MnS (R-3m), +2.4% biaxial strain in the (0001) plane by GGA-PBEsol => average electron effective mass 0.77 mₑ
TiSi4C5 (R3m), +1.2% biaxial strain in the (11-20) plane by GGA-PBE => strain energy 4.547 meV per atom, direction-averaged in-plane stress σ_ip (positive for tension) 5.513 GPa
ordered Ga1.5Al0.5O3 (R3, rhombohedral), +1.6% biaxial strain in the (0001) plane, other dimensions held by HSE06@PBE => calculated E_g^dir 4.877 eV; vs experiment: Ga1.5Al0.5O3 (alloy, monoclinic beta, C2/m): band gap = 5.15 eV (film, XPS energy loss onset)
LiBiTi2O6 (P4/mmm) by HSE03 => calculated band-gap energy 3.25 eV
Y4Sb2Te3 (P-43m, cubic) by GGA-PBEsol => volume per atom 38.4 A^3/atom
tetragonal YNbO4 (I41/a), at 5 GPa by HSE06@PBE => calculated band-gap energy 5.86 eV; vs experiment: YNbO4 (C2/c) at ambient pressure: band gap = 4.1 eV
PbSiP2 (P3m1, trigonal), on the lattice of PbSiAs2 by GGA-PBEsol => mean density of states in a window of roughly ±0.2 eV centred on E_F 0.564 states/eV per atom, Fermi-surface average of v_F 4.523 10⁵ m/s
In2Ga2AlAs5 (R3m, rhombohedral), -0.5% uniaxial strain along [11-20] by GGA-PBEsol => strain energy 0.177 meV per atom, uniaxial stress σ (positive in tension) -0.432 GPa